TiRu3O8 (Immm) (+1.6% biaxial strain in the (001) plane) was studied in GFN1-xTB (tight binding), where its V/N equals 10.5 Å³/atom.

Within MACE-MPA-0 (machine-learned potential), barium manganese trioxide (P6_3mc) ((0001) biaxial strain, ε = +1.5%) is found to have a V/N of 15.0 Å³/atom. Experiment gives unstrained BaMnO3 (P63/mmc) a volume of 13.03 Å³/atom (diffraction).

MoTa (Cmmm) was studied in PBE, where its V/N equals 16.9 Å³/atom.

Within PET-MAD-S 1.6 (machine-learned potential), Cd3SeTe2 (P3m1) (P = 1.5 GPa) is found to have a V/N of 32.0 Å³/atom.

Within PET-MAD-S 1.6 (machine-learned potential), In3AsSb2 (I-4m2) (+2.25% biaxial strain in the (001) plane) is found to have a V/N of 33.3 Å³/atom.

Within PBE, Mn2LaGe2C (P4/mmm) is found to have a V/N of 14.8 Å³/atom.

Within PBEsol, trisodium antimonide (Pmm2) (uniaxial strain ∥ [010]: +1.6%) is found to have a V/N of 28.0 Å³/atom. In experiments on unstrained Na3Sb (P63/mmc), the volume is 29.48 Å³/atom (diffraction).

Within LDA, ordered Si0.125Ge0.875 (Amm2) is found to have a V/N of 21.5 Å³/atom.

Within PET-MAD-S 1.6 (machine-learned potential), AlGa2NAs2 (I-4m2) is found to have a V/N of 18.5 Å³/atom.

Within PBEsol, Al6CuNi4Pt (Pm) (uniaxial strain ∥ [010]: +1.5%) is found to have a V/N of 12.4 Å³/atom.

TlPt5Si (P4/mmm) was studied in PBEsol, where its V/N equals 16.0 Å³/atom.

Ga9Co3Gd (R32) was studied in PBE+U, where its V/N equals 16.3 Å³/atom.

Zn6SeTe5 (Cmmm) was studied in PET-MAD-S 1.6 (machine-learned potential), where its V/N equals 22.8 Å³/atom.

CSi7 (Amm2) (uniaxial strain ∥ [010]: +0.5%) was studied in PET-OMat-S (machine-learned potential), where its V/N equals 17.6 Å³/atom.

Cd2PbSe3 (I-4m2) was studied in MS2, where its V/N equals 31.8 Å³/atom.

CuPd3 (Cmmm) ((001) biaxial strain, ε = +0.8%) was studied in PBEsol, where its V/N equals 14.0 Å³/atom.

NiFe2 (I4/mmm) ((001) biaxial strain, ε = +0.8%) was studied in PBE, where its V/N equals 11.5 Å³/atom.

ZnCuNI (R3m) was studied in PBE, where its V/N equals 18.0 Å³/atom.

Within PET-MAD-S 1.6 (machine-learned potential), rock-salt vanadium monocarbide (Fm-3m) ((001) biaxial strain, ε = +0.8%) is found to have a V/N of 9.0 Å³/atom. Experimentally, unstrained VC (Fm-3m) has a volume of 9.14 Å³/atom (diffraction).

HInO2 (Pmn2_1) (uniaxial strain ∥ [001]: -3%) was studied in PET-OMat-S (machine-learned potential), where its V/N equals 10.3 Å³/atom. When unstrained HInO2 (Pmn21) is measured, the volume is 9.80 Å³/atom (diffraction).

ordered Cu2P0.5As0.5 (P4mm) was studied in MACE-MPA-0 (machine-learned potential), where its V/N equals 13.8 Å³/atom.

Within SevenNet-l3i5 (machine-learned potential), Ag3PO4 (P-43n) is found to have a V/N of 14.3 Å³/atom. As measured, Ag3PO4 (P-43n) has a volume of 13.68 Å³/atom (diffraction).

Within CHGNet 0.3.0 (machine-learned potential), tetragonal lead titanium oxide (P4mm) is found to have a V/N of 14.5 Å³/atom. When PbTiO3 (P4mm) is measured, the volume is 12.63 Å³/atom (diffraction).

Within rigid-ion Morse (force field), ZrTi3O8 (P2) (-0.8% uniaxial strain along [001]) is found to have a V/N of 10.9 Å³/atom.

Si8CGe7 (Amm2) was studied in r²SCAN, where its V/N equals 19.6 Å³/atom.

ordered In2S1.5Se1.5 (P2/m) ((001) biaxial strain, ε = +3%) was studied in PBE+D3(BJ), where its V/N equals 25.0 Å³/atom.

Within LDA, rhombohedral LaAlO3 (R-3c) (+1.6% uniaxial strain along [1-100]) is found to have a V/N of 10.6 Å³/atom. In the lab, unstrained LaAlO3 (R-3c) shows a volume of 10.85 Å³/atom (diffraction).

Within PBEsol, rock-salt cadmium(II) selenide is found to have a V/N of 22.3 Å³/atom. When CdSe (P63mc) is measured, the volume is 28.05 Å³/atom (diffraction).

Within SevenNet-0 (machine-learned potential), ZnMn3F8 (P-42m) (uniaxial strain ∥ [001]: -1.2%) is found to have a V/N of 12.1 Å³/atom.

Within PBEsol, ordered HgS0.6Se0.2Te0.2 (R3m) ((0001) biaxial strain, ε = -1.5%) is found to have a V/N of 27.4 Å³/atom.

Within PBEsol, Ga2AlN3 (P3m1) (P3m1 order with 33% unlike pairs) is found to have a V/N of 11.1 Å³/atom.

RbGeBr3 (Pm-3m) (at 2 GPa) was studied in PW91, where its V/N equals 31.8 Å³/atom. Experiment gives RbGeBr3 (Pna21) at ambient pressure a volume of 34.80 Å³/atom (diffraction).